First-principles data

compound  space group  case  measured  functional  remark  result
Cs<sub>2</sub>Cu<sub>3</sub>O<sub>2</sub>Br  P-3m1, trigonal  -  -  r2SCAN+rVV10  -  total magnetic moment per atom 0.0 Bohr magnetons per atom
Zn<sub>13</sub>Ga<sub>2</sub>O<sub>16</sub>  R-3m, rhombohedral  -  -  r2SCAN meta-GGA  -  total magnetic moment per atom 0.0 Bohr magnetons per atom
NaMg<sub>2</sub>GaTe<sub>4</sub>  Pnma, orthorhombic  -  -  r2SCAN+rVV10  -  enthalpy of formation -0.8 eV per atom
CeHf6O9N3  P1  -  -  r2SCAN meta-GGA  -  D<sub>calc</sub> 9.69 g/cc; formation energy with respect to competing phases 75 meV per atom; atomization energy per atom 7.54 eV per atom
NiPb2Bi2  P4bm  -  -  r2SCAN meta-GGA  -  total magnetic moment per atom 0.0 Bohr magnetons per atom
γ-LiFeO<sub>2</sub>  I4<sub>1</sub>/amd, tetragonal  -  -  r2SCAN+U  -  computed band gap E<sub>g</sub> 2.5 eV
Li<sub>2</sub>MgBr<sub>4</sub>  I4/mmm, tetragonal  -  -  r2SCAN+rVV10  -  D<sub>calc</sub> 3.71 g/cc; formation energy with respect to competing phases 37 meV per atom; atomization energy per atom 3.26 eV per atom
CoSi4  I4/mmm  dilute Sb solute  -  r2SCAN meta-GGA  -  E<sub>sol</sub>(Sb) 1.40 eV; solution enthalpy ΔH<sub>sol</sub> of Sb at the solid solubility limit 1.40 eV; ΔV per Sb atom 11.2 Å3; ΔH<sub>sol</sub>(saturation) − ΔH<sub>sol</sub>(elemental reference) 0.00 eV
AgMgF3  Pnma  -  -  r2SCAN+rVV10  -  D<sub>calc</sub> 5.38 g/cc; formation energy with respect to competing phases -12 meV per atom; atomization energy per atom 4.33 eV per atom
ScZrSi<sub>3</sub>Cl  Cmcm, orthorhombic  -  -  r2SCAN meta-GGA  -  shear modulus 50 GPa; Young's modulus 116 GPa
Y<sub>2</sub>GaHf<sub>3</sub>N<sub>3</sub>  C2/m, monoclinic  -  -  r2SCAN meta-GGA  -  volume 16 A^3/atom
Co<sub>5</sub>Al<sub>4</sub>Ge<sub>2</sub>  P-3m1, trigonal  -  -  r2SCAN meta-GGA  -  enthalpy of formation -0.4 eV per atom
Lu<sub>3</sub>Zr<sub>3</sub>Ni<sub>2</sub>  Amm2, orthorhombic  -  -  r2SCAN meta-GGA  -  energetic preference for ferromagnetism over the lowest-lying alternative ordering 10 meV per magnetic atom
AlRhO3  P63/mmc  -  -  r2SCAN meta-GGA  -  high-frequency dielectric constant ε<sub>∞</sub> (r2SCAN) 5.81
Pd<sub>12</sub>Cu<sub>3</sub>Sn<sub>4</sub>  I-43d, cubic  -  -  r2SCAN meta-GGA  -  volume 16 A^3/atom
RhCdSn  Amm2, orthorhombic  -  -  r2SCAN meta-GGA  -  computed band gap E<sub>g</sub> 0.0 eV
Zn15Sn8GeSi8As32  P-4  (101) surface  -  r2SCAN meta-GGA  -  γ<sub>surf</sub> 0.6 J/m2
Ti<sub>3</sub>N  R-3c, rhombohedral  (11-26) surface plane  -  r2SCAN meta-GGA  -  workfunction 3.3 eV
orthorhombic BaCO<sub>3</sub>  Pnma, orthorhombic  -  -  r2SCAN meta-GGA  -  shear modulus 23 GPa; Young's modulus 61 GPa
Sc<sub>2</sub>Si<sub>2</sub>O<sub>7</sub>  P4<sub>1</sub>2<sub>1</sub>2, tetragonal  -  -  r2SCAN meta-GGA  -  total magnetic moment per atom 0.0 Bohr magnetons per atom
scheelite CaWO<sub>4</sub>  -  -  -  SCAN  -  total magnetic moment per atom 0.0 Bohr magnetons per atom
chalcostibite CuSbS<sub>2</sub>  Pnma, orthorhombic  -  formation enthalpy = -127 kJ/mol (at 298 K, by electromotive force measurements)  rev-vdW-DF2  -  enthalpy of formation -0.2 eV per atom
HfRu<sub>2</sub>Ta<sub>3</sub>O<sub>12</sub>  Cmm2, orthorhombic  -  -  r2SCAN meta-GGA  -  total magnetic moment per atom 0.1 Bohr magnetons per atom
FeNiAl<sub>2</sub>  P4/mmm, tetragonal  -  -  r2SCAN meta-GGA  -  K<sub>0</sub> 140 GPa
Rh2Ge3Te3  P-1  -  -  r2SCAN+rVV10  -  volume 23 A^3/atom
W2MoSe6  P63/mcm  -  -  r2SCAN+rVV10  -  enthalpy of formation -0.7 eV per atom
GaCrO<sub>3</sub>  R32, rhombohedral  -  -  r2SCAN+U  -  D<sub>calc</sub> 5.81 g/cc; formation energy with respect to competing phases 24 meV per atom
Fe<sub>3</sub>Ge  Pm-3m, cubic  -  -  r2SCAN meta-GGA  -  shear modulus 74 GPa; Young's modulus 193 GPa
inverse perovskite Ba<sub>3</sub>SiO  -  -  -  r2SCAN meta-GGA  -  K<sub>0</sub> 41 GPa
KIn<sub>4</sub>As<sub>3</sub>Se<sub>2</sub>  P-4m2, tetragonal  -  -  r2SCAN+rVV10  -  enthalpy of formation -0.6 eV per atom
Pd4InBi7  P-43m  -  -  r2SCAN meta-GGA  with spin-orbit coupling  formation energy with respect to competing phases 58 meV per atom
SrRuO<sub>3</sub>  C222<sub>1</sub>, orthorhombic  -  -  r2SCAN meta-GGA  -  enthalpy of formation -2.0 eV per atom